## PbGeC2 (space group P3m1), on the lattice of PbSiC2
HSE06 results
calculated E_g^dir: 1.245 eV

## rutile-type silicon dioxide, +3.6% shear strain between [100] and [001]
PBEsol results
calculated E_g^dir: 5.125 eV
lab value: unstrained SiO2 (P42/mnm): optical gap = 8.75 eV (single crystal, 290 K, optical absorption threshold)